Simulation summary

| crystal | space group | expt. | functional | V/N [Å3/atom] |
|---|---|---|---|---|
| Hf2ON2 | Cc | - | r²SCAN | 12.6 |
| Rb6TcF12 | P-1 | - | r²SCAN | 24.3 |
| KTl2Cu2F7 | I4/mmm | - | r2SCAN+U | 15.3 |
| CaLa4Co2 | P-1 | - | r²SCAN | 32.9 |
| CsYNiCl6 | P312 | - | r2SCAN+U+rVV10 | 32.0 |
| V3Zn | Cmmm | - | r²SCAN | 13.4 |
| CaPt2Al3 | C2/m | - | r²SCAN | 18.2 |
| Ba5O4 | I4/m | - | r2SCAN+rVV10 | 23.9 |
| ScHfZnAl | P4mm | - | r²SCAN | 18.4 |
| TaNbW | C2/m | - | r²SCAN | 17.2 |
| CaY2HfAs4 | P2/m | - | r²SCAN | 23.5 |
| Na3Bi2CrSe6 | C2/m | - | r2SCAN+rVV10 | 24.5 |
| CsNd2CuSe4 | Cmcm | - | r2SCAN+rVV10 | 28.7 |
| Ba5Pb3Cl | C2/m | - | r²SCAN | 40.7 |
| C30H32N2O8 | P-1 | - | r2SCAN+rVV10 | 8.8 |
| TlYP2Se6 | P21 | - | r2SCAN+rVV10 | 25.9 |
| WTeO6 | R-3 | - | r²SCAN | 12.2 |
| CoRh4Zn2Ge | P4/mmm | - | r²SCAN | 13.2 |
| AcCrTeO6 | P312 | - | r2SCAN+U | 14.0 |
| La5Ag5Zn2 | C2/m | - | r²SCAN | 26.4 |
| Tl2BaSn2S4 | C2/m | - | r2SCAN+rVV10 | 29.3 |
| LaMgPdSn2 | I-4m2 | - | r²SCAN | 24.1 |
| Cs2GeH4 | P21/m | - | r2SCAN+rVV10 | 28.0 |
| Ho(CO3)(OH) | P212121 | - | r²SCAN | 10.0 |
| C9H10BrNO | Cc | volume = 10.74 Å³/atom (173 K, diffraction) | r2SCAN+rVV10 | 10.2 |
| CaNbIr2Al | I-4m2 | - | r²SCAN | 19.3 |
| LiLaSi | P-62m | - | r²SCAN | 23.6 |
| NiAu2GaO4 | P-3m1 | - | r2SCAN+U | 11.8 |
| Sr2Au4Ge3Si | P-4m2 | - | r²SCAN | 21.1 |
| VCoB3 | Cmcm | volume = 7.95 Å³/atom (diffraction) | r²SCAN | 7.7 |
| K3Pr2TmTe6 | C2/m | - | r2SCAN+rVV10 | 36.3 |
| FeCo2 | I4/mmm | - | r²SCAN | 11.2 |